monoclinic Pt3SnS2Se6 in Pm | r2SCAN+D3(BJ)+SOC (remark: doubtful: it includes the strain energy of another functional's geometry) | heat of formation: -0.45 eV atom⁻¹
tetragonal La-Pd-In compound La2Pd2In in P4/mbm | HSE06 (remark: doubtful: it includes the strain energy of another functional's geometry) | heat of formation: -0.99 eV atom⁻¹
tetragonal Fe-Co-Pt-Ni compound FeCo2Pt3Ni2 in P4mm | r2SCAN | heat of formation: -0.13 eV atom⁻¹
monoclinic Cu-Co-Rh-Al compound Cu2CoRhAl7 in C2 | PBEsol | heat of formation: -0.40 eV atom⁻¹
tetragonal RbO4I in I41/a | r2SCAN (remark: doubtful: two programs disagree under PBEsol) | heat of formation: -0.86 eV atom⁻¹
tetragonal Mn-Fe-Co compound Mn4Fe4Co in I4/mmm | PET-OMat-S (machine-learned potential) | heat of formation: 0.06 eV atom⁻¹
tetragonal GaAs (gallium arsenide) in P42/mnm | mBEEF (remark: doubtful: it includes the strain energy of another functional's geometry) | heat of formation: -0.35 eV atom⁻¹; vs observed: GaAs (F-43m): formation enthalpy -71 kJ/mol, or -0.368 eV/atom (298 K)
trigonal Mo4TaCN4 in P3m1 | MACE-MPA-0 (machine-learned potential) | heat of formation: -0.42 eV atom⁻¹
rhombohedral ZnSe (zinc selenide) in R3m | PET-MAD-S 1.6 (machine-learned potential) | heat of formation: -0.87 eV atom⁻¹; vs observed: ZnSe (F-43m): formation enthalpy -163 kJ/mol
Sn2Ge2RuP4 in P1 | PBEsol | heat of formation: -0.18 eV atom⁻¹
triclinic ordered In0.125Ga0.375Al0.5Sb0.125As0.875 in P1 | PET-OMAD-S (machine-learned potential) | heat of formation: -0.30 eV atom⁻¹
rhombohedral rhodium sulfide (Rh3S8) in R-3 | PBEsol | heat of formation: -0.51 eV atom⁻¹
Zr2PS2 in R-3m, sheet, 1 layer | LDA | heat of formation: -1.64 eV atom⁻¹
monoclinic magnesium gold germanide (Mg3Au2Ge4) in C2/m | HSE06 | heat of formation: -0.15 eV atom⁻¹
orthorhombic niobium tungsten silicide (Nb2WSi6) in C222 | HSE06 | heat of formation: -0.52 eV atom⁻¹
orthorhombic Bi3AsS6 in Cmc21 | rSCAN (remark: doubtful: it includes the strain energy of another functional's geometry) | heat of formation: -0.28 eV atom⁻¹
monoclinic lead iron bismuth oxide (Pb2FeBiO6) in C2/m | r2SCAN+rVV10 (remark: not the ground state; doubtful: it includes the strain energy of another functional's geometry) | heat of formation: -1.26 eV atom⁻¹
NbMoPd4 in Pmmm | PBEsol | heat of formation: -0.30 eV atom⁻¹
tetragonal La-Ni-In compound LaNi4In6 in I-42m | HSE06 (remark: doubtful: it includes the strain energy of another functional's geometry) | heat of formation: -0.37 eV atom⁻¹
Mg3Bi2 in R-3c | LAK (remark: doubtful: it includes the strain energy of another functional's geometry) | heat of formation: -0.08 eV atom⁻¹; vs observed: Mg3Bi2 (P-3m1): formation enthalpy -150 kJ/mol, or -0.32 eV/atom (298 K, thermochemical tables)
rhombohedral tin mercury sulfide (SnHgS2) in R-3m | PBEsol | heat of formation: -0.28 eV atom⁻¹
rhombohedral In6AuAg2Ni3Pd3 in R3 | HSE06 | heat of formation: -0.32 eV atom⁻¹
hexagonal Ru-Ir compound Ru3Ir in P-6m2 | vdW-DF-cx (remark: doubtful: it includes the strain energy of another functional's geometry) | heat of formation: -0.03 eV atom⁻¹
rhombohedral Sb3AsP12 in R3m | r2SCAN+D3(BJ) (remark: doubtful: it includes the strain energy of another functional's geometry) | heat of formation: 0.19 eV atom⁻¹